P2Te5 (Fdd2, no. 43) / GW (G0W0 from r2SCAN) / calculated E_g: 1.0 eV
CdInPSe (R3m, no. 160), -4.5% uniaxial strain parallel to [0001] / SCAN0 / calculated E_g: 1.9 eV
Cd5S3SeTe (R3m, no. 160) / r2SCANh+SOC / calculated E_g: 0.5 eV
Mg4SnGeO8 (F-43m, no. 216) / RS-DDH / calculated E_g: 5.6 eV
Na2HgSiTe4 (I-42m, no. 121) / MS2 / calculated E_g: 0.7 eV
Zn2SeTe (R3m) / HISS / calculated E_g: 1.9 eV [lab value: ZnSe0.5Te0.5 (alloy, F-43m): band gap = 2.3 eV]
LaPdZnGe2 (I-4m2, no. 119), biaxially strained by +2% in the (110) plane / r2SCAN / calculated E_g: 0.0 eV
tristrontium diarsenide (P-3m1, no. 164) / HSE06 / calculated E_g: 1.1 eV
Zn6S2TeSe3 (P1, no. 1), -0.75% uniaxial strain parallel to [001] / HSE06 / calculated E_g: 2.5 eV
TaNbCo4Al6 (I4/mmm, no. 139), biaxially strained by +0.5% in the (100) plane / HSE06 / calculated E_g: 0.0 eV
Sc2InN3 (Immm, no. 71), +2% uniaxial strain parallel to [100] / r2SCANh / calculated E_g: 2.2 eV
SnPb (P4/mmm, no. 123) / LDA / calculated E_g: 0.0 eV
Na2NiPd2 (C2/m, no. 12) / PBEsol+DMFT / calculated E_g: 0.0 eV
EuIn2O4I (P4/mmm, no. 123) / r2SCAN / calculated E_g: 0.4 eV
CsLaTe2 (R3m, no. 160), under uniaxial strain of +2.4% in the [11-20] direction, other dimensions fixed / DSH / calculated E_g: 2.9 eV
PdAg5 (Cmmm, no. 65), biaxially strained by +0.8% in the (100) plane / PBEsol / calculated E_g: 0.0 eV
C3Si2 (Imm2, no. 44) / HSE06 / calculated E_g: 0.0 eV
dizirconium carbide (Fd-3m, no. 227), lattice fixed to that of Ti2C / optB88-vdW / calculated E_g: 0.0 eV
BeHgSn2As4 (I-42m) / HSE06 / calculated E_g: 0.4 eV
YScInN3 (Imm2), -1.5% biaxial strain in the (001) plane, other dimensions held / RS-DDH / calculated E_g: 2.0 eV
BaAu2SiTe3Se (Cm, no. 8), lattice fixed to that of BaAg2SiTe3Se / HSE06 (remark: doubtful) / calculated E_g: 0.4 eV
defect chalcopyrite magnesium gallium selenide / PBEsol / calculated E_g: 1.9 eV [lab value: band gap = 2.96 eV (defect chalcopyrite-like, tetragonal, powder, 300 K, UV-Vis-NIR diffuse reflectance)]
zinc tin diarsenide (P-4m2, no. 115) / r2SCAN (remark: doubtful: the gap is so narrow that the bands may be crossed or inverted) / calculated E_g: 0.1 eV [lab value: ZnSnAs2 (sphalerite): band gap = 0.7 eV (298 K, high-temperature form, approximate)]
Cd8S6TeSe (Pm, no. 6) / HSE06 / calculated E_g: 1.9 eV